Calculated properties

BaGd₂O₃ [C2/m] | PBEsol+U+SOC | density of states within about 0.4 eV of the Fermi level 0.350 states/eV per atom | largest spin moment on one atom 6.873 μB | largest orbital moment on one atom, in size 0.002 μB
Hf₂VMoGa₂ [P4̄m2] | HSE | density of states within about 0.4 eV of the Fermi level 0.532 states/eV per atom | energy of mixing from HfVGa and HfMoGa in the P4/nmm structure -27.43 meV/atom
Ru2Rh4In5Ga [I4mm], +1% uniaxial strain along [110] | r²SCAN | density of states within about 0.4 eV of the Fermi level 0.379 states/eV per atom | energy relative to the unstrained cell 0.757 meV/atom | uniaxial stress, positive in tension 1.557 GPa
HfPt4Se9Te [P3m1], +2.4% biaxial strain in the (0001) plane | r2SCAN+D3(BJ) | density of states within about 0.4 eV of the Fermi level 0.250 states/eV per atom | energy relative to the unstrained cell 12.70 meV/atom | mean in-plane stress, positive in tension 3.734 GPa
Ni₂SnPb₇ [C2] | GGA-PBEsol | density of states within about 0.4 eV of the Fermi level 0.571 states/eV per atom | highest zone-centre vibration of the computed cell 173.3 cm⁻¹
MoPtO4 [I41md] | AM05 | density of states within about 0.4 eV of the Fermi level 0.588 states/eV per atom
MoAuSe4 [P2/m] | HSE03 | density of states within about 0.4 eV of the Fermi level 0.402 states/eV per atom
Ga₂Al₄N₅As [Cm] | LAK | density of states within about 0.4 eV of the Fermi level 0.025 states/eV per atom
NiSe₂ [P3̄m1] | LDA (VWN)+SOC | density of states within about 0.4 eV of the Fermi level 0.500 states/eV per atom
Ni₃AgAu₂In₆ [R3̄], (0001) in-plane biaxial strain of +3% | GGA-PBEsol | density of states within about 0.4 eV of the Fermi level 0.472 states/eV per atom | energy relative to the unstrained cell 16.21 meV/atom | mean in-plane stress, positive in tension 4.288 GPa
SrZn₂Al₂ [Fmmm] | MS-B86bl | density of states within about 0.4 eV of the Fermi level 0.380 states/eV per atom
Ga6N2P3As [P3m1] | r²SCAN | density of states within about 0.4 eV of the Fermi level 0.047 states/eV per atom
ordered In₀.₃₇₅Al₀.₆₂₅P₀.₇₅Sb₀.₂₅ [R3m] | LDA | density of states within about 0.4 eV of the Fermi level 0.093 states/eV per atom
Ta₄AlGe [I422] | r²SCAN | density of states within about 0.4 eV of the Fermi level 0.567 states/eV per atom | highest zone-centre vibration of the computed cell 426.9 cm⁻¹
MnTe [P6₃/mmc] | GGA-PBEsol (remark: not the ground state) | density of states within about 0.4 eV of the Fermi level 1.033 states/eV per atom | spin polarisation near the Fermi level -43.45 % | highest zone-centre vibration of the computed cell 185.8 cm⁻¹ | largest spin moment on one atom 3.570 μB; vs lab value: ordered moment = 4.62 μB (for Mn, at 2 K, by neutron diffraction, on a single crystal)
MgCu₄P₂ [P4₂/mnm], (001) in-plane biaxial strain of -2.4% | HSE | density of states within about 0.4 eV of the Fermi level 0.081 states/eV per atom | energy relative to the unstrained cell 8.947 meV/atom | mean in-plane stress, positive in tension -4.507 GPa
Sr₂Zn₂In₂CdGa₃ [C2] | r²SCAN | density of states within about 0.4 eV of the Fermi level 0.318 states/eV per atom | highest zone-centre vibration of the computed cell 220.3 cm⁻¹ | energy of mixing from SrZnInGa2 and SrZnInCd2 in the Imm2 structure 14.82 meV/atom
FeIr₃ [P4/mmm] | r²SCAN | density of states within about 0.4 eV of the Fermi level 0.918 states/eV per atom | largest spin moment on one atom 3.212 μB
YNbSe₄ [C2/c] | LDA | density of states within about 0.4 eV of the Fermi level 0.147 states/eV per atom
HgBi₂ [P3̄m1] | HSEsol | density of states within about 0.4 eV of the Fermi level 0.306 states/eV per atom | highest zone-centre vibration of the computed cell 110.7 cm⁻¹
GeTe2 [P21/c] | LDA | density of states within about 0.4 eV of the Fermi level 0.289 states/eV per atom
Nb₆C₂ON₃ [Cm], (001) in-plane biaxial strain of +2.4% | r²SCAN | density of states within about 0.4 eV of the Fermi level 0.152 states/eV per atom | energy relative to the unstrained cell 22.09 meV/atom | mean in-plane stress, positive in tension 12.24 GPa
Pt₅In [P2/m] | r²SCAN | density of states within about 0.4 eV of the Fermi level 0.798 states/eV per atom
La₃YLu₂Se₃S₃ [Cm] | HSE12s | density of states within about 0.4 eV of the Fermi level 0.351 states/eV per atom | energy of mixing from LaYSeS and LaLuSeS in the R3m structure 0.799 meV/atom
HfNb₅C₃N₃ [P3m1] | HSE | density of states within about 0.4 eV of the Fermi level 0.242 states/eV per atom
CaMnRhAsP [Imm2] | HSE | density of states within about 0.4 eV of the Fermi level 0.302 states/eV per atom | highest zone-centre vibration of the computed cell 438.1 cm⁻¹
TaW3Si8 [Pmmm] | HSE | density of states within about 0.4 eV of the Fermi level 0.170 states/eV per atom | shear modulus (Hill average) 189.4 GPa | Young's modulus (Hill average) 445.4 GPa | Poisson's ratio (Hill average) 0.176 | longitudinal speed of sound in a polycrystal 7.036 km/s | transverse speed of sound in a polycrystal 4.413 km/s
HfZr₂Au₃Ag₃Zn₃ [Imm2] | GGA-PBEsol | density of states within about 0.4 eV of the Fermi level 0.393 states/eV per atom | highest zone-centre vibration of the computed cell 195.8 cm⁻¹ | energy of mixing from HfAuAgZn and ZrAuAgZn in the F-43m structure -0.453 meV/atom
W2Mo2Ge3Si5 [P4mm] | WC | density of states within about 0.4 eV of the Fermi level 0.171 states/eV per atom
V₂SiO₅ [I4₁/amd], uniaxial [001] strain of -3% | GGA-PBEsol | density of states within about 0.4 eV of the Fermi level 0.593 states/eV per atom | spin polarisation near the Fermi level 78.42 % | largest spin moment on one atom 1.432 μB | energy relative to the unstrained cell 5.321 meV/atom | uniaxial stress, positive in tension -5.093 GPa
Nb₃W₂ [Fmmm] | r²SCAN | density of states within about 0.4 eV of the Fermi level 0.868 states/eV per atom | highest zone-centre vibration of the computed cell 247.7 cm⁻¹
Co₉AlGa₂ [Immm] | r²SCAN | density of states within about 0.4 eV of the Fermi level 0.790 states/eV per atom | spin polarisation near the Fermi level -62.67 % | shear modulus (Hill average) 86.28 GPa | Young's modulus (Hill average) 223.7 GPa | highest zone-centre vibration of the computed cell 365.5 cm⁻¹ | largest spin moment on one atom 2.160 μB